PbCd2GeAs4 (No. 82) was studied in PET-OMat-S (machine-learned potential), where its Voigt–Reuss–Hill shear modulus equals 19.48 GPa, its Young's modulus (Voigt–Reuss–Hill average) equals 51.03 GPa, its elastic stiffness coefficient c11 equals 60.35 GPa, its elastic stiffness coefficient c12 equals 36.54 GPa, its elastic stiffness coefficient c13 equals 36.92 GPa and its elastic stiffness coefficient c33 equals 61.04 GPa.

bismuth antimonate (No. 65) (under uniaxial strain of +1.6% in the [001] direction) was studied in CHGNet 0.3.0 (machine-learned potential), where its ΔE vs. the undeformed cell equals 1.785 meV atom⁻¹ and its σ (uniaxial, tension positive) equals 2.558 GPa.

Nb2TaK3O9 (No. 8) was studied in PBE0@PBE, where its computed minimum vertical band gap equals 4.952 eV.

Within LDA, AsSbSeTe2 (No. 160) is found to have a formation energy per atom of -0.12 eV per atom.

Within PBE, Ga2HgLi2As (No. 156) (remark: doubtful: it includes the strain energy of another functional's geometry) is found to have a formation energy per atom of -0.26 eV per atom.

Within rev-vdW-DF2, Pb2CGe (No. 156) (P = 4 GPa) is found to have a relative volume change of -6.706 %.

Mn3PtC (P-4m2) was studied in PBEsol, where its magnetic moment equals 0.00 μB per atom.

LuRu3B2 (P6/mmm) (-3% biaxial strain in the (0001) plane) was studied in r²SCAN, where its cell volume per atom equals 12.4 Å³ per atom. Experimentally, unstrained LuRu3B2 (P6/mmm) has a volume of 12.88 Å³/atom (diffraction).

TaNbC2 (Imm2) was studied in PET-MAD-S 1.6 (machine-learned potential), where its formation energy per atom equals -0.33 eV per atom.

Mo2W3 (No. 12) was studied in PBEsol, where its DOS within ~0.2 eV of E_F equals 0.498 states/eV per atom.

Within PBE, Cd3ZnTe4 (No. 215) (uniaxial [110] strain of -3.6%, laterally clamped) is found to have a ΔE vs. the undeformed cell of 8.722 meV atom⁻¹ and a σ (uniaxial, tension positive) of -2.311 GPa.

Within SevenNet-l3i5 (machine-learned potential), Mn2ZnSe4 (No. 227) (under uniaxial strain of +0.5% in the [001] direction) is found to have a ΔE vs. the undeformed cell of 0.043 meV atom⁻¹ and a σ (uniaxial, tension positive) of 0.102 GPa.

Ti2BSn (No. 194) was studied in WC, where its DOS within ~0.2 eV of E_F equals 0.352 states/eV per atom.

Within rigid-ion Morse (force field), Ti2CaSr2O7 (No. 107) (uniaxial [001] strain of +1.5%, laterally clamped) is found to have a ΔE vs. the undeformed cell of 1.910 meV atom⁻¹ and a σ (uniaxial, tension positive) of 3.128 GPa.

AlSc2Ga3N6 (P3m1) (+1% uniaxial strain along [0001]) was studied in MACE-MPA-0 (machine-learned potential), where its cell volume per atom equals 10.2 Å³ per atom.

Within PW91, NiAs-type nickel(II) telluride (+1% equibiaxial strain in (0001), other strain components zero) is found to have a DOS within ~0.2 eV of E_F of 0.614 states/eV per atom, an average Fermi velocity of 4.869 10⁵ m/s, a ΔE vs. the undeformed cell of 3.134 meV atom⁻¹ and an average in-plane stress (tensile positive) of 2.208 GPa.